Task: estimate the LDA (VWN) result for trigonal Fe2Pd (space group #164) (at the lattice parameters of Fe2Ni).
Answer: net spin moment 0.0 μ_B/atom

Q: What does revPBE give for tetragonal SrCoNO2 (space group #123) (remark: doubtful: it includes the strain energy of another functional's geometry)?
A: The ΔHf is -0.8 eV per atom.

Q: What does HSE06 give for sphalerite ZnSe?
A: The calculated E_gap is 2.7 eV.
When it is measured, the band gap is 2.7 eV (p-type).

Task: estimate the PBE result for monoclinic TaCr5N6 (space group #8) (spin polarization neglected).
Answer: D(E) averaged from about 0.4 eV below to about 0.4 eV above EF 0.679 states/eV per atom and energy relative to the FM-initialized state 4.48 meV per Cr atom

Q: What does PBE+U give for triclinic La5Re3CoO16 (space group #2)?
A: The net spin moment is 0.0 μ_B/atom.
In the lab, it shows a saturation moment per atom of 0.052 μB (powder, in a saturating field, 2 K, SQUID magnetization at 5 T).

Task: estimate the PBE result for 2H-CuGaO2 (space group P63/mmc).
Answer: conduction-band effective mass 0.45 m_0

Q: What does MS2 give for monoclinic Ti2P3I3 (space group #6) (remark: doubtful: it includes the strain energy of another functional's geometry)?
A: The ΔHf is -0.4 eV per atom.

Q: What does PBEsol give for rhombohedral ordered Mg0.5Zn0.5O (space group #166) (uniaxial strain ∥ [0001]: -3%)?
A: The volume per atom is 9 A^3/atom.

Q: What does PBE+U give for orthorhombic GdCr2Cu4Ge6 (space group #35)?
A: The ΔHf is -0.1 eV per atom.

Task: estimate the PET-OMat-S (machine-learned potential) result for Cd4TeSe3 (space group P-43m) (remark: without LO-TO splitting).
Answer: top zone-centre optical mode 163 1/cm

Task: estimate the PBE+D3 result for SiGeO2S2 (space group Cmmm).
Answer: D(E) averaged from about 0.2 eV below to about 0.2 eV above EF 0.118 states/eV per atom

Task: estimate the rigid-ion Morse (force field) result for tetragonal BaZrO3 (space group #140).
Answer: volume per atom 15 A^3/atom
In experiments on BaZrO3 (Pm-3m), the volume is 14.73 Å³/atom (diffraction).

Q: What does optB88-vdW give for monoclinic Ga2TiO5 (space group #15) (uniaxial strain ∥ [010]: -0.8%)?
A: The conduction-band effective mass is 1.17 m_0.

Task: estimate the LDA result for L12 Pd3Sn (space group #221).
Answer: lowest zone-centre optic mode frequency (negative when imaginary) 116.3 1/cm

Q: What does PBEsol give for half-Heusler HfNiSi?
A: The mass density is 9.344 g cm⁻³, the average nearest-neighbor distance ⟨dNN⟩ is 2.483 Å, the unit-cell edge length a is 5.734 Å and the mean distance between the silicon site and the 4 closest atoms is 2.483 Å.

Q: What does PBE give for Zr2CO (space group P4/mmm)?
A: The calculated E_gap is 0.0 eV.